DFT results

CaCN2 (R-3m, no. 166), pressure: 5 GPa by PBEsol => average volume per atom 13.4 Å³/atom; vs experiment: CaCN2 (R-3m) at ambient pressure: volume = 14.54 Å³/atom (diffraction)
ordered Hf0.5Ti0.5N (P-6m2, no. 187) by PBEsol => lowest zone-centre optic mode frequency (negative when imaginary) 194.8 cm⁻¹, phonon resistivity ρ_ph perpendicular to c at T = 300 K 26.74 micro-ohm cm, phonon-induced electrical resistivity in the c direction at 300 K 10.89 micro-ohm cm, EPC constant λ 0.337, average distance an electron travels between collisions at 300 K 9.197 nm
IrO2 (P42/mnm), at 3 GPa by PBEsol => length of lattice vector a 4.466 Å, cell length c 3.159 Å, D_calc 11.82 g/cm³, average nearest-neighbor distance ⟨d_NN⟩ 1.952 Å, shortest O–neighbor distance in the first coordination shell 1.952 Å, maximum distance from O to its first-shell neighbors 1.988 Å; vs experiment: IrO2 (P42/mnm) at ambient pressure: a = 4.517, c = 3.159 Å (powder, from Ir-Ir distances fitted to Ir L3-edge EXAFS), density = 11.7 g/cm³
HfSiC2 (R3m) by PBEsol (remark: doubtful) => hole effective mass (harmonic mean over directions) 1.232 m_e
TiH2 (P42/mnm, no. 136) by TPSS => electronic DOS in a window of about ±0.2 eV centered on the Fermi energy 0.332 states/eV per atom
BaHgO2 (R-3m, no. 166) by SevenNet-l3i5 (machine-learned potential) => average volume per atom 25.2 Å³/atom; vs experiment: BaHgO2 (P6322): volume = 20.59 Å³/atom (diffraction)
NiAs-type NiS, -0.8% strain applied along the [1-100] axis by r2SCAN => average volume per atom 13.2 Å³/atom; vs experiment: unstrained NiS (P63/mmc): volume = 13.71 Å³/atom (300 K, diffraction)
Si by Tersoff (force field) => average volume per atom 20.0 Å³/atom; vs experiment: volume = 20.02 Å³/atom (diffraction)
rutile GeO2 (P42/mnm, no. 136), under biaxial strain of -0.5% in the (001) plane by PBEsol => Voigt–Reuss–Hill shear modulus 134.3 GPa, Hill-averaged Young's modulus 339.4 GPa, second-order elastic constant C11 303.9 GPa, second-order elastic constant C12 186.6 GPa, second-order elastic constant C13 172.6 GPa; vs experiment: unstrained GeO2 (P42/mnm): C13 = 187.4 GPa (single crystal, ultrasonics); unstrained GeO2 (rutile structure, P42/mnm): C11 = 337.2 GPa (298 K), C12 = 188.2 GPa (298 K); unstrained GeO2 (rutile, P42/mnm): shear modulus = 150.9 GPa (293 K, Hill average of single-crystal elastic constants, ultrasonic pulse); unstrained GeO2 (tetragonal, P42/mnm): Young's modulus = 378 GPa
vacancy-ordered double perovskite Cs2PtCl6 (Fm-3m) by PBEsol => lowest zone-centre optic mode frequency (negative when imaginary) 50.05 cm⁻¹, direction-averaged lattice contribution to the thermal conductivity at 300 K 0.510 W/mK, average lattice thermal conductivity of the isotopically pure crystal at 300 K 0.507 W/mK
VB2 (P6/mmm), on the lattice of TaB2 by PET-OMat-S (machine-learned potential) => bulk modulus 129 GPa; vs experiment: unstrained VB2 (P6/mmm): bulk modulus = 286 GPa
rock-salt NbC (Fm-3m) by PBEsol => average volume per atom 11.0 Å³/atom; vs experiment: volume = 11.16 Å³/atom (diffraction)
Sm-type Li, sheared by +2.25% between the [11-20] and [0001] axes by MEAM (force field) => energy relative to the unstrained structure 0.142 meV/atom, σ_shear 0.095 GPa
TaVCN (P-6m2, no. 187) by PBEsol => D_calc 9.328 g/cm³, average nearest-neighbor distance ⟨d_NN⟩ 2.056 Å, length of lattice vector a 3.562 Å, cell length c 4.179 Å, average distance from the V site to its 4 nearest neighbors 2.065 Å
HfZrCN (P3m1, no. 156) by r2SCAN => electrical resistivity at 300 K 29.4 micro-ohm cm
YGa2 (P6/mmm, no. 191), under biaxial strain of +1.2% in the (0001) plane by PBEsol => ρλ perpendicular to the c-axis 13.02 10⁻¹⁶ Ω m², ρλ figure of merit for c-axis transport 18.98 10⁻¹⁶ Ω m², half-trace of the in-plane stress tensor (compression negative) 2.275 GPa
delafossite CuGaO2 (R-3m, no. 166) by LDA => average volume per atom 10.8 Å³/atom; vs experiment: volume = 11.32 Å³/atom (diffraction)
rock salt BaSe (Fm-3m, no. 225) by PBEsol => average volume per atom 35.4 Å³/atom; vs experiment: volume = 35.94 Å³/atom (diffraction)
ordered WGe0.5Si1.5 (P4mm, no. 99) by PBE => electronic DOS in a window of about ±0.2 eV centered on the Fermi energy 0.124 states/eV per atom
NaInO2 (R-3m, no. 166), -0.5% strain applied along the [0001] axis by PET-OMat-S (machine-learned potential) => average volume per atom 12.9 Å³/atom
rock salt MgS (Fm-3m, no. 225) by rSCAN => average volume per atom 17.6 Å³/atom; vs experiment: volume = 17.61 Å³/atom (diffraction)
Cu2Al3 (P-3m1, no. 164) by PBEsol => average volume per atom 14.5 Å³/atom
AlB2N2P (I-4m2, no. 119), under biaxial strain of -1.2% in the (001) plane by PBEsol => bulk modulus 230 GPa
MoAg2 (Immm, no. 71) by r2SCAN => theoretical band-gap energy 0.00 eV
perovskite KMgF3, pressure: 6 GPa by PBEsol+D3(BJ) => average volume per atom 11.6 Å³/atom; vs experiment: KMgF3 (Pm-3m) at ambient pressure: volume = 12.70 Å³/atom (diffraction)
hcp Re (P63/mmc) by PBEsol => bulk modulus 402 GPa; vs experiment: bulk modulus = 360 GPa (298 K)
Mg2Pb (Fm-3m, no. 225) by LDA => average volume per atom 25.5 Å³/atom; vs experiment: volume = 26.38 Å³/atom (293 K, diffraction)
rutile-type SiO2 by mBJ => electron effective mass 0.45 m_e; vs experiment: SiO2 (amorphous): electron mass = 0.5 m_e (film, tunnelling effective mass, thermally grown thin oxide, Fowler-Nordheim tunnelling)
ordered Sc0.5In0.5N (R3m, no. 160), +0.75% strain applied along the [11-20] axis by PBEsol => theoretical band-gap energy 1.23 eV
TiSb2 (I4/mcm, no. 140) by LDA (remark: doubtful: it includes the strain energy of another functional's geometry) => formation energy per atom -0.48 eV atom⁻¹
Au2S (Pn-3m, no. 224) by HSE06@PBE => theoretical lowest direct bandgap 2.696 eV
layered LiRhO2, under biaxial strain of -2% in the (0001) plane by PBEsol => theoretical band-gap energy 1.39 eV